DFT results

| formula | space group | case | theory | remark | volume per atom [Å³/atom] | experimental value |
|---|---|---|---|---|---|---|
| Mo₅W₄Al | P4/mmm, No. 123 | - | GGA-PBEsol | - | 15.4 | - |
| FeIn₂ | Fddd, No. 70 | - | MACE-MPA-0 (machine-learned potential) | not the ground state | 19.8 | - |
| Lu₄Co₂NiZn | R-3m, No. 166 | - | GGA-PBEsol | - | 17.4 | - |
| CrRu₃ | Pm-3m, No. 221 | - | MS-PBEl | - | 13.1 | - |
| Mg3NbO4 | Cmmm | - | r²SCAN | - | 9.8 | - |
| 1T-PtSe₂ | P-3m1, No. 164 | - | rev-vdW-DF2 | - | 20.6 | volume = 20.18 Å³/atom (diffraction) |
| Rh5Al3 | Cmmm | +1% biaxial strain in the (001) plane | GGA-PBEsol | - | 13.5 | - |
| Co2Ni2Cu3 | Imm2 | -0.5% uniaxial strain along [001] | r²SCAN | - | 11.0 | - |
| KGaS₂ | C2, No. 5 | - | r²SCAN | - | 30.7 | - |
| FeAlGe | P4₂/mmc, No. 131 | - | SevenNet-0 (machine-learned potential) | - | 14.6 | - |
| Zn₄Cu₃ | I4/mmm, No. 139 | - | HSE12s | doubtful: it relaxed to a cell whose proportions differ from the given one's by over 8% | 13.5 | - |
| PtCoAl | P63/mmc | - | EAM (force field) | - | 13.4 | - |